Simulation summary

Within PET-OMat-S (machine-learned potential), BaFeRhP2 (I-4m2, no. 119) (uniaxial strain ε = -0.5% along [001]) is found to have a softest optical mode frequency at q = 0 (negative if unstable) of 82.94 cm⁻¹.
Within GFN1-xTB (tight binding), Ga4P3As (P3m1) is found to have a V/N of 22.9 Å³/atom.
HfTi2Mo (Immm, no. 71) (at the lattice parameters of HfTi2Cr) was studied in HSE06, where its softest optical mode frequency at q = 0 (negative if unstable) equals 109.0 cm⁻¹.
Within r²SCAN, ordered SrCuSi0.5Ge0.5 (P-6m2, no. 187) is found to have a density of states N(E) averaged over approximately E_F ± 0.2 eV of 0.685 states/eV per atom, a Voigt–Reuss–Hill shear modulus of 30.07 GPa, a VRH-averaged elastic modulus E of 77.43 GPa, an elastic stiffness c11 of 111.0 GPa, an elastic stiffness c12 of 63.95 GPa and an elastic stiffness c13 of 27.90 GPa.
In the lab, unstrained AlN (P63mc) shows an electronic permittivity of 4.6 and a refractive index of 2.15 (at 413.3 nm). AlN (Fm-3m, no. 225) (-3.6% biaxial strain parallel to (001)) was studied in r²SCAN, where its softest optical mode frequency at q = 0 (negative if unstable) equals 300.1 cm⁻¹, its one-third of the trace of the high-frequency dielectric tensor equals 4.652, its static refractive index n(0) averaged over directions equals 2.157 and its signed birefringence (n_ε − n_ω) equals 0.072.
Within optB88-vdW, ordered Zr0.5Ti0.5Ge (P2/m, no. 10) is found to have a heat of formation of -0.53 eV/atom.
As measured, H2 (P63/mmc) has a highest zone-centre phonon of 4150 cm⁻¹ (coherent Raman spectroscopy of the Q1(0) vibron). Within PET-OMAD-S+D3(BJ) (machine-learned potential), H (Pa-3, no. 205) (remark: without LO-TO splitting) is found to have a highest-frequency Γ mode without LO–TO splitting of 4179 cm⁻¹.
Within PBEsol, W2NbCN2 (Imm2, no. 44) is found to have a Debye temperature Θ_D from the average sound velocity of 516.6 K.
Within PBEsol, In3AlAs4 (I-42m) is found to have an elastic stiffness c33 of 85.29 GPa, an elastic stiffness c44 of 39.01 GPa, a ν_H of 0.288, a Vickers hardness (empirical model) of 4.454 GPa, a longitudinal wave speed c_L in a polycrystal of 4.361 km s⁻¹ and a v_t (polycrystal) of 2.380 km s⁻¹.
TiMo3S4Te4 (P3m1) was studied in HSE06+D3(BJ), where its heat of formation equals -0.73 eV/atom.
Within r²SCAN, delta-Pd2Al3 (remark: without LO-TO splitting) is found to have a highest-frequency Γ mode without LO–TO splitting of 338 cm⁻¹.
Cu2IrHg (P4/mmm, no. 123) (at the lattice parameters of Cu2IrZn) was studied in optB88-vdW, where its density of states N(E) averaged over approximately E_F ± 0.2 eV equals 0.480 states/eV per atom and its Fermi-surface average of v_F equals 5.203 10⁵ m/s.
Within PET-OMAD-S (machine-learned potential), In3GaAsPSb2 (Cm) (-1.5% biaxial strain in the (001) plane) is found to have a strain energy of 3.281 meV per atom and an average in-plane stress (σ_xx + σ_yy)/2 (tensile > 0) of -1.226 GPa.
Within optB88-vdW, ZrSe2 (R-3m, no. 166) (+0.75% biaxial strain parallel to (0001)) is found to have a strain energy of 1.083 meV per atom and an average in-plane stress (σ_xx + σ_yy)/2 (tensile > 0) of 0.903 GPa.
Au2BrI (P-421m) was studied in HSE06+D3(BJ) (remark: doubtful: it relaxed to a cell whose proportions differ from the given one's by over 8%), where its V/N equals 28.9 Å³/atom.
HgCd2Te3 (Pmn21) was studied in PBEsol, where its heat of formation equals -0.30 eV/atom.
Within PBEsol, Fe2Ni3Cu (P4/mmm, no. 123) is found to have a softest optical mode frequency at q = 0 (negative if unstable) of 113.5 cm⁻¹.
Within PBEsol, K5AuBr4 (C2/m, no. 12) is found to have a heat of formation of -1.48 eV/atom.
Within r²SCAN, ordered Cd0.6Hg0.4Te (I-4m2, no. 119) is found to have a softest optical mode frequency at q = 0 (negative if unstable) of 20.59 cm⁻¹.
Within PET-OMat-S (machine-learned potential), SbRh3 (Pm-3m, no. 221) is found to have a V/N of 15.5 Å³/atom.
Within MACE-MPA-0 (machine-learned potential), BSiPN4 (R3, no. 146) is found to have a bulk elastic modulus of 159 GPa.
AgBSe2 (C2/c) was studied in vdW-DF3-opt1, where its harmonic mean of the directional hole effective masses equals 0.579 mₑ.
Within revTPSS, La4AuAl (P4/mmm, no. 123) is found to have a density of states N(E) averaged over approximately E_F ± 0.4 eV of 1.136 states/eV per atom.
Within PBEsol, LiAuP2 (C2/m, no. 12) is found to have a bulk elastic modulus of 46 GPa.